B1 magnesium oxide was studied in r2SCAN, where its volume equals 9.2 Å³/atom. In the lab, it shows a volume of 9.34 Å³/atom (diffraction).

Within LDA, a (11-20) slab of rhombohedral Hf₄C₃N (R-3m) (d_slab = 6.6 Å) is found to have a calculated band gap of 0.00 eV.

rock salt zinc oxide was studied in r2SCAN, where its lattice constant a equals 4.268 Å, its density equals 6.955 g/cm³, its mean distance to the nearest neighbour equals 2.134 Å and its mean distance from Zn to its 6 nearest neighbours equals 2.134 Å. When it is measured, a = 4.28 Å (rock salt, high-pressure allotrope) and the density is 6.91 g/cm³ (rock salt).

A neutral S-on-Sn antisite (site 2 of 2) in trigonal Sn₂PtSSe₅ (P3m1) (36-atom cell, μ_i = μ_i(pure element)) was studied in rev-vdW-DF2, where its formation energy equals 1.84 eV.

A (0001) slab of Sc₂O₃ (scandium oxide) (ca. 7 Å thick, outermost oxygen exchanged for selenium) was studied in PBE, where its density of states within about 0.2 eV of the Fermi level equals 0.696 states/eV per atom.

Within PBEsol, a neutral Fe-on-Li antisite (next to 1 As, 4 Fe and 4 P) in Li2Fe2PAs (Cmm2) (under +1% of biaxial strain in the (110) plane, 24-atom cell) is found to have a density of states within about 0.4 eV of the Fermi level of 0.614 states/eV per atom, a spin polarisation near the Fermi level of -32.60 %, a net spin moment of the cell of 4.852 μB and a largest spin moment on one atom of 2.675 μB.

Si substituting for Ga (site 2 of 3) in Ga3Al3N5P (P3m1) (1 in 9) was studied in PBE, where its lattice constant a equals 3.260 Å, its lattice constant c equals 16.20 Å, its mean distance from the doped site to its 4 nearest neighbours equals 1.799 Å and its change in volume per atom equals -0.349 %.

Within r2SCAN, a neutral Ti vacancy (site 1 of 2) in Ti2SiGe (Pmmm) (under -1.2% of biaxial strain in the (100) plane (on the ordered crystal's own axes), 32-atom cell) is found to have a density of states within about 0.4 eV of the Fermi level of 0.605 states/eV per atom.

The (11-20) surface of Cd2PCl (P3m1) (4.3 Å film) was studied in PBEsol, where its surface energy equals 0.19 J/m2.

Within r2SCAN+rVV10, a Cl-for-S substitution (next to 3 Hf) in trigonal ordered Hf₀.₇₅Zr₀.₂₅SSe (P3m1) (1-in-12 replacement) is found to have a calculated widest gap near the Fermi level of 0.860 eV and a calculated gap between filled and empty levels of 0.000 eV.

Within BLYP, scheelite-type silver perrhenate (remark: doubtful: it includes the strain energy of another functional's geometry) is found to have a formation energy of -1.37 eV/atom. Experiment gives it a formation enthalpy of -176 kcal/mol (298 K).

Within PBE, a nanosheet of rhombohedral SbGaSe₂Te (R3m) (3-layer) (remark: doubtful: it includes the strain energy of another functional's geometry) is found to have a cleavage energy of -0.02 J/m2.

Within PBEsol, a neutral missing Sn atom in cubic barium stannate (Pm-3m) (40-atom host supercell) (remark: doubtful: the moment doesn't fit the electron count, so bands are partly filled on this k-mesh) is found to have a net spin moment of the cell of 3.333 μB and a largest spin moment on one atom of 0.316 μB.

Within PBE+D3(BJ), 2H-tin disulfide (P-3m1) is found to have an electron effective mass of 0.39 m_e.

Within PBE, a (11-20) slab of trigonal ordered Mg₀.₅Zn₀.₅S₀.₅Se₀.₅ (P3m1) (d_slab = 10.1 Å) is found to have a mean distance to the nearest neighbour of 2.397 Å, a distance between the film's outermost nuclei of 8.723 Å and a shortest distance between two atoms of 2.285 Å.

A neutral P-on-Al antisite (site 2 of 2) in orthorhombic ordered Ga₀.₂Al₀.₈P (Imm2) (30-atom cell, μ_i = μ_i(pure element)) was studied in LDA (remark: doubtful: it includes the strain energy of another functional's geometry), where its formation energy equals 2.96 eV.

Within PBE+D3(BJ), a neutral Te interstitial in MoSTe (P-3m1) (36-atom cell) (remark: doubtful: the result may have an error that comes from the set-up or the analysis) is found to have a largest shift of a host atom of 2.452 Å.

Within PBE, a nanosheet of Al₂Cl₅F (remark: doubtful) is found to have an electron affinity of 2.43 eV.

face-centered cubic ruthenium was studied in r2SCAN, where its lattice constant a equals 3.791 Å.

Within SevenNet-0+D3(BJ) (machine-learned potential), a neutral missing Ta atom in trigonal Ba₃SrTa₂O₉ (P-3m1) (30-atom cell, μ_i = μ_i(pure element)) is found to have a formation energy of 16.75 eV.

A neutral missing Sr atom in trigonal SrAlGeH (P3m1) (36-atom cell, μ_i = μ_i(pure element)) was studied in SevenNet-l3i5+D3(BJ) (machine-learned potential), where its formation energy equals 3.00 eV.

triclinic ordered KLi₄Ta₀.₅Nb₀.₅O₅ (P1) was studied in HSE06@PBE, where its calculated band gap equals 6.24 eV.

A neutral missing Ca atom in rhombohedral CaRuN₂ (R3m) (28-atom cell, μ_i = μ_i(pure element)) was studied in r2SCAN (remark: doubtful: it includes the strain energy of another functional's geometry), where its formation energy equals 2.65 eV.

A nanosheet of 2H-cadmium iodide (P-3m1) (2-layer) was studied in PBEsol+D3(BJ), where its cleavage energy equals 0.41 J/m2.

In2S2Se (Cc) was studied in revTPSS (remark: doubtful), where its density of states within about 0.4 eV of the Fermi level equals 0.013 states/eV per atom.

A (11-20) slab of trigonal ordered In₀.₅Sc₀.₅N (P3m1) (d_slab = 5.3 Å) was studied in PBEsol, where its mean distance to the nearest neighbour equals 2.049 Å, its distance between the film's outermost nuclei equals 3.584 Å and its shortest distance between two atoms equals 2.002 Å.

A (100) slab of monoclinic ordered Pt₂Ge₀.₅Si₀.₅ (C2/m) (d_slab = 13.3 Å) was studied in r2SCAN+SOC, where its density of states within about 0.2 eV of the Fermi level equals 0.259 states/eV per atom.

A neutral missing S atom in tetragonal ordered CsNaTe₀.₅S₀.₅ (P4mm) (24-atom host supercell) was studied in PBE, where its mean outward shift of the defect site's first shell of neighbours equals 0.066 Å and its largest shift of a host atom equals 0.191 Å.

A (100) slab of orthorhombic Hg₂MgSTe₂ (Imm2) (d_slab = 4.5 Å) was studied in PBE (remark: doubtful: it includes the strain energy of another functional's geometry), where its surface energy equals 0.17 J/m2.

Within HSE06, a nanosheet of trigonal GaScO₃ (P3m1) (1 ML) (remark: doubtful) is found to have an ionization potential of 6.76 eV.

Within HSE06@PBE, a sheet of 1T-HfSe2 (P-3m1) (1 layer) is found to have an ionization potential of 5.91 eV.

Within vdW-DF-C09, rock salt tantalum carbide is found to have a density of states within about 0.2 eV of the Fermi level of 0.310 states/eV per atom and a mean Fermi velocity of 9.669 10⁵ m/s.